Calculated properties

crystal; symmetry; case; functional; remark; result; experiment
Ba2ZnO3; C2/c; Au substituting for Zn, 1 in 4; r2SCAN; -; "unit-cell parameter a 5.849 Å; unit cell dimension b 11.51 Å; c-axis lattice parameter 12.70 Å; mean dopant-site bond length (CN = 4) 2.230 Å; change in cell volume per atom 1.835 %"; -
V3WAl2C2; P3m1; Nb substituting for V (site 3 of 3), 1 in 12; r2SCAN; -; "unit-cell parameter a 2.934 Å; c-axis lattice parameter 13.27 Å; mean dopant-site bond length (CN = 3) 2.132 Å; change in cell volume per atom 1.518 %"; -
CaAu2Al; #194; -; r2SCAN; -; "unit-cell parameter a 4.454 Å; c-axis lattice parameter 9.730 Å"; -
Ge5Si9C2; #25; -; r2SCAN; -; "unit-cell parameter a 3.719 Å; unit cell dimension b 14.93 Å; c-axis lattice parameter 5.258 Å"; -
IrPtTe6; #148; Fe_Ir center, site fraction 1/4; r2SCAN; -; "unit-cell parameter a 6.600 Å; c-axis lattice parameter 16.18 Å; mean dopant-site bond length (CN = 6) 2.558 Å; change in cell volume per atom -0.840 %"; -
Cu2Te2O5Cl2; #81; F_Cl center, site fraction 1/8; r2SCAN; not the ground state; "unit-cell parameter a 7.666 Å; c-axis lattice parameter 6.298 Å; mean shortest interatomic distance from the doping site 1.854 Å; change in cell volume per atom -1.085 %"; -
ZrCuSiAs-type LaZnAsO; P4/nmm; -; r2SCAN; -; "unit-cell parameter a 4.091 Å; c-axis lattice parameter 9.105 Å"; a = 4.096, c = 9.07 Å (single crystal, single-crystal X-ray diffraction)
pyrite-type ruthenium disulphide; #205; Cl_S center, site fraction 1/16; r2SCAN; -; "unit-cell parameter a 5.652 Å; mean dopant-site bond length (CN = 4) 2.459 Å; change in cell volume per atom 1.136 %"; -
Hf3Ti7Ga3Sb3; #189; As_Sb center, site fraction 1/6; r2SCAN; -; "unit-cell parameter a 7.921 Å; c-axis lattice parameter 5.334 Å; mean dopant-site bond length (CN = 11) 2.816 Å; change in cell volume per atom -1.397 %"; -
AlB4N5; #1; -; r2SCAN; -; "unit-cell parameter a 6.514 Å; unit cell dimension b 7.990 Å; c-axis lattice parameter 8.017 Å"; -
Hg3SeTe2; Cm; -; r2SCAN; -; "unit-cell parameter a 7.890 Å; unit cell dimension b 13.70 Å; c-axis lattice parameter 4.564 Å; crystallographic density Dx 7.725 g/cm³; mean nearest-neighbour distance 2.741 Å; mean interatomic distance between selenium and its 4 nearest neighbouring atoms 2.705 Å"; -
LaYRh2Ge4; C2/m; -; r2SCAN; doubtful: a label or description may not fit the structure that was computed; unit-cell parameter a 16.67 Å; -
Ti3NiS6; #148; Pt_Ti center (site 2 of 2), 16.7% Pt doping; r2SCAN; -; "unit-cell parameter a 5.905 Å; c-axis lattice parameter 16.99 Å; mean dopant-site bond length (CN = 6) 2.451 Å; change in cell volume per atom 1.278 %"; -
CaCo2B2N; #139; P_N center, site fraction 1/5; r2SCAN; -; "unit-cell parameter a 3.551 Å; c-axis lattice parameter 10.27 Å; mean dopant-site bond length (CN = 2) 2.005 Å; change in cell volume per atom 4.876 %"; -
AuAgIn; #107; -; PBEsol; -; "unit-cell parameter a 3.170 Å; c-axis lattice parameter 11.05 Å; crystallographic density Dx 12.56 g/cm³; mean nearest-neighbour distance 2.877 Å; minimum atomic pair distance r_min 2.869 Å"; -
Heusler MnCo2Si; Fm-3m; W substituting for Mn, 1 in 8; r2SCAN; -; "unit-cell parameter a 5.622 Å; mean dopant-site bond length (CN = 8) 2.429 Å; change in cell volume per atom 2.038 %"; -